First-principles data

Task: estimate the DFT-r2SCAN result for Tl₂Te₃ (dithallium tritelluride) (Cc).
Answer: energy of formation -0.2 eV per atom
Experimentally, Tl2Te3 (C2/c) has a formation enthalpy of -90.2 kJ/mol (at 298 K, by electromotive force measurements).

Task: estimate the DFT-PBEsol result for chalcopyrite ZnGeAs2 (I-42d).
Answer: volume 22 Å³ per atom
When it is measured, the volume is 22.40 Å³/atom (diffraction).